Compound  Symmetry  Case  Method  Remark  Result  experiment
Al8CuAg3  C222, No. 21  -  r2SCAN meta-GGA  -  cell length a 5.134 Å; lattice parameter b 8.669 Å; c 8.964 Å; mass density 5.020 g/cm^3; nearest-neighbor distance averaged over all atoms 2.615 Å; shortest Ag–neighbor distance in the first coordination shell 2.567 Å  -
δ-niobium(III) nitride  -  -  r2SCAN meta-GGA  -  mean Fermi speed 8.556 10⁵ m/s  -
Ge2BiGaTe5  P3m1, No. 156  ordering with P3m1 symmetry, 30% of pairs unlike  MACE-MPA-0 (machine-learned potential)  doubtful: it includes the strain energy of another functional's geometry  formation energy per atom -0.18 eV atom⁻¹  -
indium monoantimonide-I  -  biaxial ε∥ = -1.5%, (001) plane  r2SCAN meta-GGA  -  lowest optical phonon frequency at Γ (imaginary shown as negative) 177.2 1/cm  -
Si3As3N  P63/m, No. 176  biaxial ε∥ = -1.5%, (0001) plane  DFT (PBEsol)  -  average volume per atom 19.9 A^3/atom  -
MgY4ScFe2  R-3m  -  DFT-LDA  doubtful: it includes the strain energy of another functional's geometry  formation energy per atom 0.25 eV atom⁻¹  -
IrTi2HfSi4  Pm, No. 6  biaxial ε∥ = -1.5%, (001) plane  MACE-MPA-0 (machine-learned potential)  -  strain energy per atom 3.755 meV atom⁻¹; mean in-plane stress (negative in compression) -2.683 GPa  -
BaSrMn2O6  P-6m2  -1.2% uniaxial strain along [1-100]  MACE-MPA-0 (machine-learned potential)  not the ground state  average volume per atom 13.7 A^3/atom  -
InBP2  P3m1  -  DFT (PBEsol)  -  formation energy per atom 0.15 eV atom⁻¹  -
simple cubic elemental bismuth  -  -  DFT (PBE)  -  average volume per atom 35.1 A^3/atom  Bi (R-3m): volume = 35.38 Å³/atom (diffraction)
oldhamite (calcium monosulfide)  -  -  PBE+D2  -  computed smallest valence-to-conduction band gap at the same k-point 3.158 eV  smallest direct gap = 5.34 eV (NaCl structure, 2 K, at X)
Zr3GeO8  Amm2, No. 38  -  SevenNet-l3i5 (machine-learned potential)  -  average volume per atom 11.6 A^3/atom  Zr3GeO8 (I-42m): volume = 10.91 Å³/atom (diffraction)
HfWSi2  Pmc21, No. 26  -  LAK  doubtful: it includes the strain energy of another functional's geometry  formation energy per atom -0.23 eV atom⁻¹  -
Cu2FeSSe2  P3m1  -  DFT (PBEsol)  -  formation energy per atom -0.13 eV atom⁻¹  -
Al2CuTi3  P2/m, No. 10  biaxial ε∥ = +1%, (001) plane  DFT (PBE)  -  density of states within about 0.2 eV of the Fermi energy 1.014 states/eV per atom; spin polarisation near the Fermi level -6.33 %; largest atomic spin magnetic moment 0.323 μ_B; strain energy per atom 2.089 meV atom⁻¹; mean in-plane stress (negative in compression) 2.183 GPa  -
In4AuPt  R-3m, No. 166  -  SevenNet-l3i5 (machine-learned potential)  -  lowest optical phonon frequency at Γ (imaginary shown as negative) 37.77 1/cm  -
Bi4AsTe4I  C2/m, No. 12  biaxial ε∥ = +3%, (100) plane  PBE+D3(BJ)  -  average volume per atom 33.7 A^3/atom  -
CsSrBr3  Cm  on the lattice of CsSrI3  DFT (PBEsol)  doubtful: the cells may differ in a second way, such as a distortion that only some of them made, so their differences needn't come from the stated change  mh* (harmonic average over directions) 2.569 m₀  -
Mn2Rh2SbBi3  Pm, No. 6  -  vdW-DF2  -  net magnetic moment μ 0.00 μB/atom  -
ordered ZnSi0.5Ge0.5N2  Pc, No. 7  -  MACE-MPA-0 (machine-learned potential)  -  average volume per atom 11.2 A^3/atom  -
NbZrPb2O6  P4mm, No. 99  7.5 GPa  DFT (PBEsol)  -  average volume per atom 13.2 A^3/atom  -
Cs6OCl4  R-3c, No. 167  +1% [0001] uniaxial strain  MACE-MPA-0 (machine-learned potential)  -  average volume per atom 41.0 A^3/atom  unstrained Cs6OCl4 (R-3c): volume = 38.18 Å³/atom (diffraction)
Zr2VHfS8  C2/m, No. 12  -  MACE-MPA-0 (machine-learned potential)  -  formation energy per atom -1.31 eV atom⁻¹  -
ordered Ba0.5Sr0.5HfO3  Fm-3m, No. 225  same cell size and shape as BaSrTi2O6  DFT (PBEsol)  -  computed energy band gap 3.78 eV  -